Calculated properties

In the lab, unstrained AuIn2 (Fm-3m) shows a volume of 22.91 Å³/atom (diffraction).
Task: estimate the AM05 result for blue gold (AuIn2) (-1.6% uniaxial strain along [111]).
Answer: atomic volume 23.6 A^3/atom

Q: What does HSE06 give for hexagonal Cs2AgAuTe2 [P-6m2, no. 187] (-0.5% uniaxial strain along [0001])?
A: The atomic volume is 37.2 A^3/atom.

Q: What does HSE12s+SOC give for rhombohedral NiAuAl2 [R3m, no. 160]?
A: The atomic volume is 14.8 A^3/atom.

Task: estimate the BLYP result for orthorhombic BaMg2S3 [Immm, no. 71].
Answer: atomic volume 24.8 A^3/atom

Task: estimate the PBEsol result for hexagonal WS2O [P6/mmm, no. 191].
Answer: atomic volume 22.6 A^3/atom

In experiments on Cs2AgNbSe4 (Fddd), the volume is 34.89 Å³/atom (diffraction).
Task: estimate the HSE06 result for orthorhombic Cs2AgNbSe4 [Fddd, no. 70].
Answer: atomic volume 37.0 A^3/atom

Q: What does PET-MAD-S 1.6 (machine-learned potential) give for tetragonal BaLa2Cd [P4mm, no. 99]?
A: The atomic volume is 37.1 A^3/atom.

Task: estimate the MS-PBEl result for trigonal MgZn2SeTe2 [P3m1, no. 156] (+3.6% uniaxial strain along [0001]).
Answer: atomic volume 29.1 A^3/atom